Crystal; Space group; Case; Theory; Result; expt.
Fe2SiO4; Pnma; -; vdW-DF2; E_form -1.92 eV per atom; formation enthalpy = -1479.4 kJ/mol, or -2.1904 eV/atom (298.15 K)
In₂Li₂SiS₆; Cc; on the r2SCAN structure; r2SCANh; computed minimum direct energy gap 3.27 eV; band gap = 3.61 eV
B2 TlBr; -; -; r2SCANh; "elastic modulus C33 42.3 GPa; elastic modulus C44 8.6 GPa; elastic modulus C66 8.6 GPa"; C44 = 7.54 GPa (single crystal)
beta-Ga₂O₃; C2/m; -; r2SCANh; "elastic modulus C33 369 GPa; elastic modulus C44 56.7 GPa; elastic modulus C66 102 GPa"; -
double perovskite WZnBa₂O₆; -; -; PBE; a-axis length 8.198 Å; a = 8.118 Å (powder XRD)
matlockite-type SrClF; P4/nmm; -; SCAN; E_form -3.61 eV per atom; -
delafossite LaCuO2; R-3m; -; SCAN; "a-axis length 3.843 Å; c 16.832 Å"; a = 3.83, c = 17.1 Å (diffraction)
Ti₃Na₂O₇; P2₁/m; -; MS2; E_form -2.88 eV per atom; formation enthalpy = -3489.5 kJ/mol (298 K)
SnTl₂S₃; C2/m; -; r2SCAN; crystal cohesive energy 3.20 eV per atom; -
CuBiOSe; P4/nmm; -; optB88-vdW; mean atomic volume 17.8 Å^3/atom; -
herzenbergite (SnS); -; -; PBE+D3; mean atomic volume 23.8 Å^3/atom; volume = 24.54 Å³/atom (diffraction)
BaNd2Ti3O10; P21/m; -; PBE; E_form -3.22 eV per atom; -